Calculated properties

Formula & Space group & Case & Functional & Remark & Result & lab value \\
\hline
In$_{3}$CuLa & I4mm, No. 107 & - & r²SCAN+SOC & - & average volume per atom 24 Å³ per atom & - \\
NbBaNO$_{2}$ & P4mm, No. 99 & - & r²SCAN & without LO-TO splitting & highest optical phonon frequency at Γ 806 cm-1 & - \\
NiK$_{2}$Sr$_{2}$O$_{2}$Te$_{2}$ & I4/mmm, No. 139 & - & HSE & not the ground state & average volume per atom 24 Å³ per atom & - \\
BaNa$_{2}$SiTe$_{4}$ & I$\bar{4}$2m, No. 121 & - & HISS & - & calculated E$_{g}$^dir 2.019 eV & - \\
CuAgCs$_{2}$Te$_{2}$ & Amm2, No. 38 & - & r²SCAN & - & average volume per atom 36 Å³ per atom & - \\
Ag$_{3}$AsS$_{4}$ & Pmn2$_{1}$, No. 31 & - & r²SCAN & - & enthalpy of formation -0.2 eV atom⁻¹ & - \\
Ba2Sr2Li3AgAs4 & Imm2 & - & PET-MAD-S 1.6 (machine-learned potential) & - & average volume per atom 26 Å³ per atom & - \\
CuTa$_{2}$ & I4/mmm, No. 139 & - & GGA-PBEsol & - & density of electronic states g(E) within roughly 0.2 eV on either side of the Fermi level 0.716 states/eV per atom; ⟨v$_{F}$⟩ 4.944 10⁵ m/s & - \\
RuLa & P6$_{3}$/mmc, No. 194 & - & HSEsol & - & elastic modulus C$_{33}$ 250.3 GPa; elastic modulus C$_{44}$ 17.93 GPa; Voigt-Reuss-Hill Poisson ratio ν$_{VRH}$ 0.374; speed of sound (longitudinal, polycrystalline) 4.068 km s⁻¹; speed of sound (shear waves, polycrystal) 1.825 km s⁻¹; Debye temperature from elastic wave velocities 210.6 K & - \\
Ti$_{2}$HfS$_{6}$ & P$\bar{3}$1m, No. 162 & -1% biaxial strain in the (0001) plane & rVV10 & - & strain energy 2.179 meV per atom; mean in-plane normal stress in the tension-positive convention -1.717 GPa & - \\
CuCdSr$_{4}$P$_{2}$As$_{2}$ & Pm, No. 6 & - & GGA-PBEsol & - & lowest optical-branch frequency at the BZ center (negative for an imaginary mode) 43.37 cm-1 & - \\
Cu$_{2}$MgSiSe$_{4}$ & I$\bar{4}$2m, No. 121 & - & PBEsol+D3(BJ)-ATM & - & CBM effective mass 0.12 m_e & - \\
NbTiSi4 & Amm2 & - & r²SCAN & - & theoretical density 4.825 g/cm^3; mean distance to the closest neighbouring atom 2.505 Å; unit cell dimension a 3.583 Å; unit-cell parameter b 3.534 Å; unit cell dimension c 13.76 Å; Nb-site bond length averaged over the 10 nearest neighbours 2.712 Å & - \\
ScZn$_{2}$LiSe$_{4}$ & I$\bar{4}$2m, No. 121 & - & GGA-PBEsol & - & average volume per atom 24 Å³ per atom & - \\
Ti2MoAlC2 & P63mc & - & PET-OMat-S (machine-learned potential) & - & elastic modulus C$_{44}$ 134.6 GPa; Voigt-Reuss-Hill Poisson ratio ν$_{VRH}$ 0.215; speed of sound (longitudinal, polycrystalline) 8.027 km s⁻¹; speed of sound (shear waves, polycrystal) 4.837 km s⁻¹; Debye temperature from elastic wave velocities 686.4 K & - \\
RhTi$_{2}$N & R$\bar{3}$m, No. 166 & - & WC & - & density of electronic states g(E) within roughly 0.2 eV on either side of the Fermi level 0.817 states/eV per atom; ⟨v$_{F}$⟩ 2.946 10⁵ m/s & - \\
MAX-phase InZr$_{2}$N & - & -0.75% biaxial strain in the (0001) plane & HSE & - & lowest optical-branch frequency at the BZ center (negative for an imaginary mode) 66.39 cm-1 & - \\
TiVMoSnS8 & P2/m & - & rVV10 & - & net magnetization 0.1 μB/atom & - \\
cubic CdF$_{2}$ & - & -0.75% uniaxial strain along [111] & HSE & - & calculated bandgap 5.1 eV & unstrained CdF2 (Fm-3m): band gap = 8.0 eV (approximate value) \\
ordered Zn$_{0.8}$Hg$_{0.2}$S & R3m, No. 160 & - & DD-RSH-CAM & - & calculated bandgap 2.4 eV & - \\
WNbMo$_{8}$ & P$\bar{1}$, No. 2 & - & HSE & - & average volume per atom 16 Å³ per atom & - \\
PtHfSi & P$\bar{6}$2m, No. 189 & - & DFT-LDA & - & average volume per atom 16 Å³ per atom & PtHfSi (Pnma): volume = 15.91 Å³/atom (diffraction) \\
TaTi$_{5}$ & P$\bar{6}$2m, No. 189 & - & GGA-PBEsol & - & enthalpy of formation 0.1 eV atom⁻¹ & - \\
LaBa$_{2}$AsO$_{6}$ & C2/m, No. 12 & - & GGA-PBEsol & - & Debye temperature from elastic wave velocities 416.1 K & - \\
InBa$_{2}$ & I4/mcm, No. 140 & - & GGA-PBEsol & - & elastic modulus C$_{33}$ 33.42 GPa; elastic modulus C$_{44}$ 7.88 GPa; ħω_p (directional average) 2.406 eV; ab-plane unscreened plasma frequency 1.971 eV; unscreened plasma frequency along c 3.097 eV; direction-averaged ρλ 32.33 10⁻¹⁶ Ω m² & - \\
AuCs$_{4}$Br$_{3}$ & Cmmm, No. 65 & - & HSE & - & calculated E$_{g}$^dir 4.066 eV & - \\
LaCePt2In6 & Amm2 & - & MACE-MPA-0 (machine-learned potential) & doubtful: the cell and its end members may not have kept one structure & mixing energy relative to LaPtIn$_{3}$ and CePtIn$_{3}$ in the I4mm structure 0.751 meV per atom & - \\
AlLiTe$_{2}$O$_{8}$ & C2/m, No. 12 & on the lattice of LiAlSe2O8 & r²SCAN & - & lowest optical-branch frequency at the BZ center (negative for an imaginary mode) 110.2 cm-1; direction-averaged optical dielectric constant 3.526; n$_{∞}$ (orientational average) 1.878 & - \\
CuAlCOCl4 & P-1 & -1% uniaxial strain along [100] & PET-OMat-S+D3(BJ) (machine-learned potential) & without LO-TO splitting & highest optical phonon frequency at Γ 2123 cm-1 & - \\
NiCo$_{2}$RuSi$_{8}$ & P4/mmm, No. 123 & - & PET-OMat-S (machine-learned potential) & - & incompressibility 162 GPa & - \\
AlAgScLi & I$\bar{4}$m2, No. 119 & - & MACE-MPA-0 (machine-learned potential) & - & average volume per atom 17 Å³ per atom & - \\
2H beta-CuCNS & - & -0.5% biaxial strain in the (10-10) plane & r²SCAN & without LO-TO splitting & highest optical phonon frequency at Γ 2213 cm-1 & unstrained CuCNS (3-layer polytype, R3m): highest zone-centre phonon = 2173 cm⁻¹ (powder, Raman) \\